Simulation summary

Compound	Space group	Method	Result	experimental value
monoclinic C15H17NO3	P21	r2SCAN+rVV10	theoretical direct band gap 4.19 eV	-
tetragonal AcTh2GeN5	I4/mcm	HSE06	theoretical direct band gap 2.78 eV; theoretical band gap with SOC 2.70 eV; theoretical Eg^dir (with SOC) 2.79 eV	-
triclinic La2GeO4(CO3)	P-1	HSE06	theoretical direct band gap 6.18 eV; theoretical band gap with SOC 6.17 eV	-
hexagonal cesium niobium iodide Cs3Nb2I9	P63/mmc	HSE06	theoretical direct band gap 1.45 eV	-
orthorhombic PbCu2(SeO3)2Br2	Cmcm	HSE06	theoretical direct band gap 2.97 eV; theoretical band gap with SOC 2.71 eV	-
monoclinic thallium manganese indium bromide TlMnInBr4	P21/m	r2SCAN+U+rVV10	theoretical direct band gap 3.22 eV; theoretical band gap with SOC 2.87 eV	-
orthorhombic RuOF3	P212121	HSE06	theoretical direct band gap 2.40 eV	-
hexagonal indium aluminum selenide InAlSe3	P61	HSE06	theoretical direct band gap 2.72 eV; theoretical band gap with SOC 2.58 eV	-
rhombohedral caesium sodium bismuth chloride	R-3	HSE06	theoretical direct band gap 4.86 eV; theoretical band gap with SOC 3.73 eV; theoretical Eg^dir (with SOC) 4.02 eV	Cs2NaBiCl6 (Fm-3m): optical gap = 3.1 eV (powder, diffuse reflectance)
monoclinic RbTlGeSe2S	C2/m	HSE06	theoretical direct band gap 2.55 eV; theoretical band gap with SOC 2.20 eV; theoretical Eg^dir (with SOC) 2.46 eV	-
orthorhombic potassium pentachloronitrosylruthenate	Pnma	HSE06	theoretical direct band gap 3.36 eV; theoretical band gap with SOC 3.33 eV	-
monoclinic Ca2LuSbO6	C2/m	HSE06	theoretical direct band gap 5.64 eV; theoretical band gap with SOC 5.52 eV; theoretical Eg^dir (with SOC) 5.63 eV	-
Ag(NH3)CN	Pbcm	HSE06	theoretical direct band gap 3.43 eV; theoretical band gap with SOC 3.02 eV	-
monoclinic chromium uranium sulfide CrUS4	P2/m	HSE06	theoretical direct band gap 1.86 eV	-
rhombohedral ordered Mg0.5Hg0.5Se0.5S0.5	R3m	HSE06	theoretical direct band gap 1.24 eV; theoretical band gap with SOC 1.12 eV; theoretical Eg^dir (with SOC) 1.12 eV	-
LaZnInS3	Pnma	HSE06	theoretical direct band gap 1.77 eV; theoretical band gap with SOC 1.77 eV	-
BaYCuO3	Cmcm	HSE06	theoretical direct band gap 4.40 eV; theoretical band gap with SOC 4.27 eV	-
monoclinic cesium bismuth copper chloride CsBiCuCl6	C2	HSE06	theoretical direct band gap 2.57 eV; theoretical band gap with SOC 2.51 eV	-
triclinic Li3V(PO4)2	P-1	HSE06	theoretical direct band gap 3.45 eV	-
rhombohedral CaBeAsH	R-3m	HSE06	theoretical direct band gap 2.81 eV; theoretical band gap with SOC 1.32 eV	-
monoclinic C10H16B2N2O2	C2/c	r2SCAN+rVV10	theoretical direct band gap 3.66 eV	-
C15H14Cl2	P-1	HSE06	theoretical direct band gap 4.47 eV; theoretical band gap with SOC 4.47 eV	-
monoclinic barium ruthenium oxide BaRu2O8	C2/m	HSE06	theoretical direct band gap 1.08 eV	-
rhombohedral thallium lanthanum uranium sulfide Tl3La3US8	R-3m	HSE06	theoretical direct band gap 2.57 eV	-